PBEsol predicts that Au2AgSn [P-6m2] has a mean density of states in a window of roughly ±0.2 eV centred on EF of 0.509 states/eV per atom, an average Fermi velocity of 7.565 10⁵ m/s, an elastic stiffness constant C11 of 88.30 GPa, an elastic stiffness constant C12 of 102.6 GPa, an elastic stiffness constant C13 of 89.26 GPa and an elastic stiffness constant C33 of 148.4 GPa.
PBEsol gives CuAl2-type Ta2Ni (constrained to the Ta2Si lattice) a mean density of states in a window of roughly ±0.2 eV centred on EF of 1.103 states/eV per atom, a direction-averaged Drude plasma frequency of 3.676 eV, a bare in-plane plasma frequency ωp,ab of 3.584 eV, an intraband plasma frequency ωp (E ∥ c) of 3.854 eV, a direction-averaged resistivity scaling figure of merit (ρ0λ) of 11.20 10⁻¹⁶ Ω m² and a basal-plane resistivity scaling figure of merit (ρ0λ) of 11.69 10⁻¹⁶ Ω m².
PBE predicts that IrO2 [P4_2/mnm] (pressure: 3 GPa) has a mean density of states in a window of roughly ±0.2 eV centred on EF of 0.507 states/eV per atom.
LDA gives HfZr2C3 [I4/mmm] (constrained to the HfTa2C3 lattice) a mean density of states in a window of roughly ±0.2 eV centred on EF of 0.126 states/eV per atom.
LDA gives ScPd2Ga [Fm-3m] a mean density of states in a window of roughly ±0.2 eV centred on EF of 0.476 states/eV per atom and an average Fermi velocity of 6.212 10⁵ m/s.
PBE+SOC predicts that B2 TiRu has a mean density of states in a window of roughly ±0.2 eV centred on EF of 0.253 states/eV per atom and an average Fermi velocity of 7.309 10⁵ m/s.
LDA gives CaIn2 [P63/mmc] a mean density of states in a window of roughly ±0.2 eV centred on EF of 0.151 states/eV per atom.
vdW-DF-cx predicts that L12 TiPd3 (remark: doubtful) has a mean density of states in a window of roughly ±0.2 eV centred on EF of 0.350 states/eV per atom.
r2SCAN predicts that NiAs-type IrSn [P63/mmc] (+1.6% biaxial strain in the (0001) plane, other dimensions held) has a mean density of states in a window of roughly ±0.2 eV centred on EF of 0.395 states/eV per atom, an average Fermi velocity of 7.980 10⁵ m/s, a direction-averaged Drude plasma frequency of 6.284 eV, a bare in-plane plasma frequency ωp,ab of 6.781 eV, an intraband plasma frequency ωp (E ∥ c) of 5.146 eV and a direction-averaged resistivity scaling figure of merit (ρ0λ) of 11.28 10⁻¹⁶ Ω m².
r2SCAN gives Mo3Ag [Pm-3m] a mean density of states in a window of roughly ±0.2 eV centred on EF of 0.542 states/eV per atom and an average Fermi velocity of 6.965 10⁵ m/s.
r2SCAN gives MoAl2 [P6/mmm] a mean density of states in a window of roughly ±0.2 eV centred on EF of 0.559 states/eV per atom.
PBE gives Ru2Al3 [I4/mmm] (remark: doubtful) a mean density of states in a window of roughly ±0.2 eV centred on EF of 0.287 states/eV per atom.
r2SCAN predicts that TaVWC2 [R3m] has a mean density of states in a window of roughly ±0.2 eV centred on EF of 0.591 states/eV per atom, a modulus of rigidity (Hill average) of 155.5 GPa, a polycrystalline Young's modulus (Hill) of 397.4 GPa, an elastic stiffness constant C11 of 499.8 GPa, an elastic stiffness constant C12 of 146.9 GPa and an elastic stiffness constant C13 of 225.6 GPa.
PBEsol predicts that KTaS3 [Pm-3m] has a mean density of states in a window of roughly ±0.2 eV centred on EF of 0.352 states/eV per atom, a modulus of rigidity (Hill average) of 45.74 GPa, a polycrystalline Young's modulus (Hill) of 117.1 GPa, an elastic stiffness constant C11 of 187.8 GPa, an elastic stiffness constant C12 of 39.59 GPa and an elastic stiffness constant C44 of 32.76 GPa.
revPBE gives B2 CuPd a mean density of states in a window of roughly ±0.2 eV centred on EF of 0.649 states/eV per atom, an average Fermi velocity of 3.873 10⁵ m/s, a direction-averaged Drude plasma frequency of 5.958 eV and a direction-averaged resistivity scaling figure of merit (ρ0λ) of 8.784 10⁻¹⁶ Ω m².
LDA gives rock-salt HfC [Fm-3m] a mean density of states in a window of roughly ±0.2 eV centred on EF of 0.143 states/eV per atom.
r2SCAN predicts that Nb2WCN2 [P3m1] has a mean density of states in a window of roughly ±0.2 eV centred on EF of 0.143 states/eV per atom, a direction-averaged Drude plasma frequency of 1.686 eV, a bare in-plane plasma frequency ωp,ab of 1.841 eV, an intraband plasma frequency ωp (E ∥ c) of 1.323 eV, a direction-averaged resistivity scaling figure of merit (ρ0λ) of 53.39 10⁻¹⁶ Ω m² and a basal-plane resistivity scaling figure of merit (ρ0λ) of 46.61 10⁻¹⁶ Ω m².
r²SCAN+rVV10 gives Ni3CdN [Pm-3m] a mean density of states in a window of roughly ±0.2 eV centred on EF of 0.577 states/eV per atom, a direction-averaged Drude plasma frequency of 3.572 eV and a direction-averaged resistivity scaling figure of merit (ρ0λ) of 13.76 10⁻¹⁶ Ω m².
PBEsol predicts that BeTiSi [P6_3/mmc] has a mean density of states in a window of roughly ±0.2 eV centred on EF of 0.275 states/eV per atom, a modulus of rigidity (Hill average) of 109.4 GPa, a polycrystalline Young's modulus (Hill) of 261.4 GPa, an elastic stiffness constant C11 of 316.2 GPa, an elastic stiffness constant C12 of 71.03 GPa and an elastic stiffness constant C13 of 89.67 GPa.
RPBE predicts that CrB-type ScSi [Cmcm] has a mean density of states in a window of roughly ±0.2 eV centred on EF of 0.534 states/eV per atom and an average Fermi velocity of 4.216 10⁵ m/s.
r2SCAN predicts that RuIrGeTi [P4mm] has a mean density of states in a window of roughly ±0.2 eV centred on EF of 0.659 states/eV per atom, an average Fermi velocity of 2.938 10⁵ m/s, a direction-averaged Drude plasma frequency of 3.681 eV, a bare in-plane plasma frequency ωp,ab of 4.213 eV, an intraband plasma frequency ωp (E ∥ c) of 2.266 eV and a direction-averaged resistivity scaling figure of merit (ρ0λ) of 12.71 10⁻¹⁶ Ω m².
LDA predicts that Li2AuSn [F-43m] has a mean density of states in a window of roughly ±0.2 eV centred on EF of 0.242 states/eV per atom and an average Fermi velocity of 10.80 10⁵ m/s.
When Ir (Fm-3m) is measured, the product of resistivity and mean free path is 3.8 10⁻¹⁶ Ω m² (film, 295 K, by Fuchs' model, Fuchs-Sondheimer fit of resistivity against thickness). PBE predicts that fcc Ir [Fm-3m] (uniaxial strain ∥ [001]: +3.6%) has a mean density of states in a window of roughly ±0.2 eV centred on EF of 0.996 states/eV per atom, an average Fermi velocity of 7.458 10⁵ m/s, a direction-averaged Drude plasma frequency of 10.25 eV, a bare in-plane plasma frequency ωp,ab of 10.16 eV, an intraband plasma frequency ωp (E ∥ c) of 10.42 eV and a direction-averaged resistivity scaling figure of merit (ρ0λ) of 3.771 10⁻¹⁶ Ω m².
LDA predicts that α-Ga (strained +5.4% in shear between [010] and [001]) has a mean density of states in a window of roughly ±0.2 eV centred on EF of 0.214 states/eV per atom, an average Fermi velocity of 7.926 10⁵ m/s, an E_strain of 7.624 meV atom⁻¹ and a shear stress of 2.444 GPa.